Simulation summary

AlTaO4 [Pbcn], temperature: 300 / r2SCAN meta-GGA / c-axis κ_lat at 300 K from first-principles Boltzmann transport (r²SCAN) 12.50 W/(m K); vs experimental value: AlTaO4 (C2/m): thermal conductivity = 3.9 W/(m K) (polycrystal, 94.5% dense, 298 K, laser flash with DSC heat capacity)